We ran RPA@r2SCAN on MoCrV2 [P4/mmm] and found that its energy of formation is -0.05 eV per atom.

When Al6Ta3Hf2 [Cmmm] (on the lattice of Ta3W2Al6) is calculated with r2SCAN, the mean distance to the nearest neighbour is 2.637 Å and the mean distance from the Hf site to its 13 nearest neighbours is 2.898 Å.

We ran r2SCAN+rVV10 on SnNi14Mn [P4/mmm] and found that its net moment is 0.76 μB per atom.

We ran MGGAC on Y2WMoGe2C [Cm] (+1.5% uniaxial strain along [001]) (remark: doubtful: the average over energy may be far from the value at the Fermi level itself, and can even change the other way) and found that its density of states within about 0.2 eV of the Fermi level is 0.254 states/eV per atom.

When Al5Ni3IrRu [P4mm] is calculated with SCAN (remark: doubtful: it includes the strain energy of another functional's geometry), the energy of formation is -0.90 eV per atom.

We ran MACE-MPA-0+D3(BJ) (machine-learned potential) on ZrBi2PbO6 [R3] and found that its elastic constant C44 is 25.48 GPa, its Poisson's ratio (Hill average) is 0.390, its longitudinal speed of sound in a polycrystal is 3.433 km/s, its transverse speed of sound in a polycrystal is 1.461 km/s and its elastic Debye temperature is 195.1 K.

We ran r2SCAN on CuRbF6 [R-3m] and found that its volume is 14.9 Å³ per atom.

When PtHfS3Te [P3m1] is calculated with r2SCAN+rVV10, the density is 7.155 g/cm³, the mean distance to the nearest neighbour is 2.530 Å, the lattice constant a is 3.697 Å, the lattice constant c is 11.71 Å and the mean distance from the Pt site to its 3 nearest neighbours is 2.462 Å.

When hcp manganese metal [P63/mmc] (at 10 GPa, started as hcp) is calculated with PBEsol, the density of states within about 0.2 eV of the Fermi level is 1.269 states/eV per atom and the enthalpy relative to the P63/mmc structure is -15.01 meV/atom.

When CdGa2O4 [P-42m] is calculated with HSE06, the calculated band gap is 3.10 eV. Experimentally, CdGa2O4 (Fd-3m) has a band gap of 3.5 eV (powder, diffuse reflectance).

We ran PBEsol on Mn12Ge5 [R32] (remark: doubtful) and found that its net moment is 1.00 μB per atom.

We ran r2SCAN on SnFe3 [P63/mmc] (-0.5% uniaxial strain along [1-100]) and found that its density of states within about 0.2 eV of the Fermi level is 0.524 states/eV per atom, its spin polarisation near the Fermi level is -30.14 % and its largest spin moment on one atom is 2.611 μB. Measurements on unstrained SnFe3 (P63/mmc) find an ordered moment of 2.27 μB (single crystal, for Fe, 2 K, SQUID saturation magnetisation per Fe).

When PtRhMn4 [F-43m] is calculated with r2SCAN (remark: not the ground state), the density is 11.67 g/cm³, the mean distance to the nearest neighbour is 2.483 Å, the lattice constant a is 6.655 Å and the mean distance from the Mn site to its 6 nearest neighbours is 2.353 Å.

When Pt2Sn2TiSe10 [C2/m] (at 3 GPa) is calculated with rev-vdW-DF2, the density of states within about 0.4 eV of the Fermi level is 0.286 states/eV per atom.

We ran vdW-DF-C09 on ZnHg2MgTe4 [I-4] and found that its volume is 32.2 Å³ per atom.

We ran mTASK on Al5GaInAs7 [R3m] and found that its hole mass (harmonic mean over directions) is 0.330 m_e.